{"formula": "elemental silver", "sg": "R3̄m, rhombohedral", "xc": "DFT-PBE", "D(E) averaged from about 0.2 eV below to about 0.2 eV above EF [states/eV per atom]": 0.272, "avg. Fermi velocity vF [10⁵ m/s]": 13.24}
{"formula": "GeSiO₄", "sg": "Pmn2₁, orthorhombic", "case": "(100)-oriented surface, 8.3 Å thin film", "xc": "HSE06@PBE", "calculated direct gap Eg,dir [eV]": 2.901}
{"formula": "Pt₂Ni₃", "sg": "C2/m, monoclinic", "case": "(001)-oriented surface, 12.6 Å thin film", "xc": "DFT-PBE", "D(E) averaged from about 0.2 eV below to about 0.2 eV above EF [states/eV per atom]": 1.519, "spin polarization near the Fermi level [%]": -64.74, "highest spin magnetic moment among all atomic sites [Bohr magnetons]": 0.845}
{"formula": "Ta₃Al₅", "sg": "P4/mmm, tetragonal", "case": "Ga on the Al site (next to 8 Al and 4 Ta), 1 of 20 replaced", "xc": "DFT-PBE", "D(E) averaged from about 0.4 eV below to about 0.4 eV above EF [states/eV per atom]": 0.429}
{"formula": "Mg₂Ge₂C₂SeS", "sg": "Fmm2, orthorhombic", "xc": "PBE+D3", "remark": "doubtful", "hole effective mass mh* harmonically averaged over directions [m_0]": 0.820}
{"formula": "Mn₂FeSi", "sg": "Fm3̄m, cubic", "xc": "TPSS", "remark": "not the ground state", "D(E) averaged from about 0.4 eV below to about 0.4 eV above EF [states/eV per atom]": 0.865, "spin polarization near the Fermi level [%]": 23.68, "highest spin magnetic moment among all atomic sites [Bohr magnetons]": 2.040}
{"formula": "hexagonal PtPb", "case": "(112̄0)-oriented surface, 8.6 Å thin film", "xc": "DFT-PBEsol", "surface energy σ [J m-2]": 0.89}
{"formula": "SnGeSeTe", "sg": "R3m, rhombohedral", "case": "(112̄0)-oriented surface, 6.3 Å thin film", "xc": "DFT (r2SCAN)", "mean distance to the closest neighbouring atom [Å]": 2.642, "extent of the slab's atomic coordinates along the surface normal [Å]": 4.211, "minimum nearest-neighbour distance [Å]": 2.532}
{"formula": "magnesium sulphide", "sg": "P3m1, trigonal", "case": "neutral Mg vacancy (site 3 of 8), Mg-rich limit, 64-atom supercell", "xc": "SevenNet-0 (machine-learned potential)", "energy of formation [eV]": 5.14}
{"formula": "Li2ZrTeO6", "sg": "R3", "case": "Cd substituting for Li (site 2 of 2), 1 in 8", "xc": "DFT-PBE", "unit-cell edge length a [Å]": 5.314, "lattice parameter c [Å]": 14.07, "doped-site bond distance d_avg, averaged over the 3 nearest neighbours [Å]": 2.173, "relative variation of the volume per atom [%]": 3.864}
{"formula": "AlBN₂", "sg": "R3m, rhombohedral", "case": "(112̄0)-oriented surface, 8.5 Å thin film", "xc": "PBEsol+D3(BJ)", "calculated direct gap Eg,dir [eV]": 2.614}
{"formula": "MgPb₃", "sg": "P6̄m2, hexagonal", "xc": "optB88-vdW", "volume [Å³/atom]": 30.2}
{"formula": "orthorhombic germanium monosulfide", "case": "ultrathin sheet, 4L", "xc": "DFT (LDA)", "EA [eV]": 3.89, "experimental value": "GeS (Pnma): electron affinity = 4.11 eV (photoemission ionisation energy minus band gap)"}
{"formula": "Rb₂MoAgCl₆", "sg": "Fm3̄m, cubic", "xc": "DFT-PBEsol", "highest spin magnetic moment among all atomic sites [Bohr magnetons]": 2.387}
{"formula": "YLuO₃", "sg": "P3̄m1, trigonal", "case": "Sr on the Lu site, 1 of 6 replaced", "xc": "DFT-PBEsol", "unit-cell edge length a [Å]": 3.621, "lattice parameter c [Å]": 11.52, "doped-site bond distance d_avg, averaged over the 7 nearest neighbours [Å]": 2.514, "relative variation of the volume per atom [%]": 2.958}
{"formula": "Li₂TaNbO₆", "sg": "R3, rhombohedral", "case": "Mo on the Nb site, 1 of 4 replaced", "xc": "DFT-PBEsol", "unit-cell edge length a [Å]": 5.131, "lattice parameter c [Å]": 13.77, "doped-site bond distance d_avg, averaged over the 6 nearest neighbours [Å]": 1.958, "relative variation of the volume per atom [%]": -0.424}
{"formula": "Cu", "sg": "Fm-3m", "xc": "DFT-PBE", "unit-cell edge length a [Å]": 3.636, "experimental value": "a = 3.615 Å (fcc, precise measurement)"}
{"formula": "Nb₂W₂Mo", "sg": "C2/m, monoclinic", "case": "(100)-oriented surface, 6.5 Å thin film", "xc": "DFT (LDA)", "surface energy σ [J m-2]": 3.27}
{"formula": "Co₂NiCu₂", "sg": "Immm, orthorhombic", "case": "(001)-oriented surface, 6.2 Å thin film", "xc": "DFT (LDA)", "work function [eV]": 4.14}
{"formula": "actinium dihydride", "sg": "Fm3̄m, cubic", "case": "(111)-oriented surface, 6.7 Å thin film", "xc": "r2SCAN+rVV10", "remark": "doubtful", "D(E) averaged from about 0.2 eV below to about 0.2 eV above EF [states/eV per atom]": 0.550}
{"formula": "HfSnS₂Te₂", "sg": "P3m1, trigonal", "case": "Bi on the Sn site, -0.5% biaxial strain in the (0001) plane, 1/4 doping", "xc": "rev-vdW-DF2", "energy of substitution [eV]": 0.30}
{"formula": "epsilon-nickel nitride", "case": "(112̄0)-oriented surface, 6.9 Å thin film", "xc": "DFT-PBE", "mean distance to the closest neighbouring atom [Å]": 1.845, "extent of the slab's atomic coordinates along the surface normal [Å]": 5.804, "minimum nearest-neighbour distance [Å]": 1.789}
{"formula": "CoCu", "sg": "P2/m", "case": "(001) surface, 6.1 Å film", "xc": "DFT-PBEsol", "total magnetic moment per atom [Bohr magnetons per atom]": 0.84}
{"formula": "SnGeSi₂O₈", "sg": "P1, triclinic", "xc": "DFT-PBEsol", "electron band mass [m_0]": 0.71}
{"formula": "CdZnSiO₄", "sg": "I2₁2₁2₁, orthorhombic", "case": "Sb on the Si site, 1 of 4 replaced", "xc": "PBE+D3", "remark": "doubtful", "net spin magnetization integrated over the cell [Bohr magnetons]": 0.398, "highest spin magnetic moment among all atomic sites [Bohr magnetons]": 0.068}
{"formula": "rutile zinc difluoride", "case": "Cu on the Zn site, 1 of 8 replaced", "xc": "DFT-PBEsol", "remark": "doubtful: it includes the strain energy of another functional's geometry", "energy of substitution [eV]": 2.74}
{"formula": "niobium disulphide", "sg": "P4₂/mnm, tetragonal", "case": "(001)-oriented surface, 8.2 Å thin film", "xc": "SevenNet-l3i5 (machine-learned potential)", "surface energy σ [J m-2]": 0.71}
{"formula": "zinc-blende aluminium phosphide", "sg": "F4̄3m, cubic", "case": "neutral P vacancy, supercell of 54 atoms", "xc": "PBE+D3", "remark": "doubtful: the moment doesn't fit the electron count, so bands are partly filled on this k-mesh", "net spin magnetization integrated over the cell [Bohr magnetons]": 0.750, "highest spin magnetic moment among all atomic sites [Bohr magnetons]": 0.035}
{"formula": "Sb₂AsS₂", "sg": "C2/m, monoclinic", "case": "(110)-oriented surface, 11.0 Å thin film", "xc": "revPBE+D3(BJ)", "ionization energy [eV]": 5.08}
{"formula": "B₈N₄As₃P", "sg": "R3m, rhombohedral", "xc": "DFT-PBEsol", "energy relative to the composition-weighted average of B₂NP and B₂NAs in their R3m forms [meV atom⁻¹]": 5.450}
{"formula": "SnGe₂SiO₈", "sg": "C2/m, monoclinic", "xc": "DFT-PBEsol", "calculated width of the largest electronic gap close to EF [eV]": 1.829, "calculated highest occupied to lowest unoccupied eigenvalue gap [eV]": 1.829}
{"formula": "β-silicon nitride", "case": "C on the N site (site 1 of 2), 1 of 16 replaced", "xc": "HSE06@PBE", "calculated width of the largest electronic gap close to EF [eV]": 2.495, "calculated highest occupied to lowest unoccupied eigenvalue gap [eV]": 1.674, "net spin magnetization integrated over the cell [Bohr magnetons]": 1, "highest spin magnetic moment among all atomic sites [Bohr magnetons]": 0.227, "experimental value": "undoped Si3N4 (amorphous): band gap = 5.0 eV (298 K)"}